DFT (PBEsol) predicts that θ-TaN ((0001)-plane biaxial strain: -2.4%) (remark: without LO-TO splitting) has a top optical phonon of 582 cm⁻¹.
MACE-MPA-0 (machine-learned potential) gives SrGeCO [P3m1, #156] (remark: without LO-TO splitting) a top optical phonon of 491 cm⁻¹.
DFT (PBEsol) predicts that Cs2PbSnI6 [P4/mmm, #123] (remark: without LO-TO splitting) has a top optical phonon of 116 cm⁻¹.
PET-OMAD-S (machine-learned potential) predicts that InBGaAl2As5 [R3m] (on the lattice of InBGaAl2P5) (remark: without LO-TO splitting) has a top optical phonon of 677 cm⁻¹.
DFT (PBE) gives LaB2 [P6/mmm, #191] (remark: without LO-TO splitting) a top optical phonon of 595 cm⁻¹.
DFT (PBEsol) predicts that TlGaTe2 [I4/mcm, #140] (-3% uniaxial strain parallel to [001]) (remark: without LO-TO splitting) has a top optical phonon of 225 cm⁻¹.
DFT-LDA gives niccolite (NiAs) ((0001)-plane biaxial strain: -2.4%) (remark: without LO-TO splitting) a top optical phonon of 287 cm⁻¹.
rev-vdW-DF2 predicts that anatase (TiO2) (-1.2% uniaxial strain parallel to [001]) (remark: doubtful: the differences between the cells may be largely numerical noise or rounding; without LO-TO splitting) has a top optical phonon of 631 cm⁻¹. As measured, unstrained TiO2 (anatase, I41/amd) has a highest zone-centre phonon of 639 cm⁻¹ (powder, Raman).